Calculated properties

CsNO$_3$ (space group Pnma, No. 62) by r2SCAN+rVV10 -> mean atomic volume 16.9 Å3/atom; vs lab value: CsNO3 (P31): volume = 18.00 Å³/atom (diffraction)